Simulation summary

When ordered Zr₂Sn₀.₅Ge₀.₅ [#74] is calculated with GGA-PBEsol, the E_form is -0.6 eV atom⁻¹.
When ordered Mo₀.₅W₀.₅Se₃ [#12] is calculated with GGA-PBEsol, the bulk elastic modulus is 92 GPa.
We ran GGA-PBEsol on V3Cr4W5 [Imm2] and found that its E_form is 0.0 eV atom⁻¹.
We ran r2SCAN meta-GGA on antiferrodistortive STO (uniaxially strained by +1% along [100]) and found that its lattice constant c is 7.805 Å, its theoretical density is 5.086 g/cm³, its mean NN distance is 2.103 Å, its shortest Sr nearest-neighbour distance is 2.693 Å, its first-shell Sr bond distance (max.) is 2.839 Å and its average lateral strain is -0.225 %. When unstrained SrTiO3 (I4/mcm) is measured, a = 5.507, c = 7.796 Å (50 K). When unstrained SrTiO3 (Pm-3m) is measured, the density is 5.12 g/cm³ (293 K).
We ran PET-MAD-S 1.6 (machine-learned potential) on AgO₈Se₂Tl [#12] and found that its average volume per atom is 15 Å3/atom.
We ran r2SCAN meta-GGA on Ni₅V [#123] and found that its theoretical density is 8.772 g/cm³, its mean NN distance is 2.462 Å, its cell parameter a is 2.478 Å, its lattice constant c is 10.62 Å and its avg. NN distance at the Ni site (12 neighbors) is 2.479 Å.
When NiAs-type BaO [P63/mmc] is calculated with GW (G0W0 from r2SCAN), the theoretical E_g is 3.7 eV. Experimentally, BaO (Fm-3m) has a band gap of 3.9 eV.
We ran DFT-LDA on TiPt [P21/m] (remark: doubtful: it includes the strain energy of another functional's geometry) and found that its E_form is -1.0 eV atom⁻¹.
We ran r2SCAN meta-GGA on AuGeZr [#187] and found that its E_form is -0.5 eV atom⁻¹.
When GaGe₂NiSr [#107] is calculated with BLYP, the E_form is -0.4 eV atom⁻¹.
We ran BEEF-vdW on ZrTaN [P4/nmm] and found that its mean density of states in a window of roughly ±0.4 eV centred on E_F is 0.463 states/eV per atom.
We ran r2SCAN meta-GGA on CuGaPt₂ [#123] and found that its average volume per atom is 14 Å3/atom.
When Al₂InN₄Sc [#10] is calculated with PET-OMAD-S (machine-learned potential), the Voigt–Reuss–Hill shear modulus is 139.6 GPa, the polycrystalline Young's modulus (Hill) is 345.4 GPa, the Poisson's ratio (Hill) is 0.238, the longitudinal wave speed c_L in a polycrystal is 8.530 km/s, the shear sound speed (polycrystalline) is 5.004 km/s and the θ_D from the mean sound velocity is 765.4 K.
When TiNi3 [Fmmm] is calculated with r2SCAN+rVV10, the average volume per atom is 11 Å3/atom. As measured, TiNi3 (P63/mmc) has a volume of 11.67 Å³/atom (diffraction).
We ran r2SCAN+D3(BJ) on HfS3 [P21/m] (+4.5% uniaxial strain along [010]) and found that its lowest optical-branch frequency at the BZ center (negative for an imaginary mode) is 73.48 cm-1.
We ran GGA-PBEsol on Ba2SrS3 [Immm] and found that its E_form is -2.2 eV atom⁻¹.
When H₄S₂SeTeY₄ [#12] is calculated with r2SCAN meta-GGA, the avg. NN distance at the Y site (3 neighbors) is 2.220 Å.
We ran PET-OMat-S (machine-learned potential) on In3Al2P5 [I-4m2] and found that its bulk elastic modulus is 68 GPa.
We ran r2SCAN meta-GGA on Co₃Ga₄Mn [#123] (remark: doubtful: the cells may be in different spin or electronic states, so their differences needn't come from the stated change) and found that its magnetization M is 0.5 μB per atom.
When AlGa2PAs2 [I-4m2] is calculated with SevenNet-l3i5 (machine-learned potential), the lowest optical-branch frequency at the BZ center (negative for an imaginary mode) is 85.61 cm-1.
We ran optB88-vdW on AlCdSbSe [#160] (-2% biaxial strain parallel to (0001)) and found that its average volume per atom is 29 Å3/atom.
When AuCuSb₄ [#43] is calculated with r2SCAN meta-GGA, the mean density of states in a window of roughly ±0.4 eV centred on E_F is 0.409 states/eV per atom, the highest Gamma-point phonon wavenumber of the calculated cell is 181.0 cm-1 and the alloy formation enthalpy from the Pnnm parent compounds CuSb₂ and AuSb₂ is -2.571 meV per atom.
We ran HSE06+BSE on sanmartinite (zinc tungstate) and found that its binding energy E_b of the lowest-energy direct exciton is 0.421 eV, its optical gap (lowest bright exciton) is 4.140 eV and its n(589 nm) with excitonic effects is 2.330. In experiments on ZnWO4 (P2/c), the refractive index is 2.19 (single crystal, at 633 nm).
When Mg2PN3 [Cmc21] (+1% biaxial strain in the (100) plane) is calculated with r2SCAN meta-GGA (remark: without LO-TO splitting), the highest optical phonon frequency at Γ is 1000 cm-1.
We ran PET-OMAD-S (machine-learned potential) on Al₃CuRh₂ [#123] (remark: without LO-TO splitting) and found that its highest optical phonon frequency at Γ is 358 cm-1.
We ran GGA-PBEsol on As₃Cd₂GePSi [#1] (remark: without LO-TO splitting) and found that its highest optical phonon frequency at Γ is 436 cm-1.
We ran MACE-MPA-0 (machine-learned potential) on TaNi6Sn [P4/mmm] and found that its average volume per atom is 13 Å3/atom.
When Rh₂RuTa [#123] is calculated with MACE-MPA-0 (machine-learned potential), the lowest optical-branch frequency at the BZ center (negative for an imaginary mode) is 107.0 cm-1.
When AlAs₄Ga₅Sb₂ [#156] is calculated with HSE06 hybrid DFT, the theoretical minimum direct band gap is 0.381 eV.
We ran PET-OMat-S (machine-learned potential) on GaRh₄TiZn₂ [#123] and found that its bulk elastic modulus is 184 GPa.
We ran r2SCAN meta-GGA on MgPtCuIn [F-43m] and found that its E_form is -0.5 eV atom⁻¹.
We ran GGA-PBEsol on Nb₂TaVW₂ [#65] (remark: without LO-TO splitting) and found that its highest optical phonon frequency at Γ is 229 cm-1.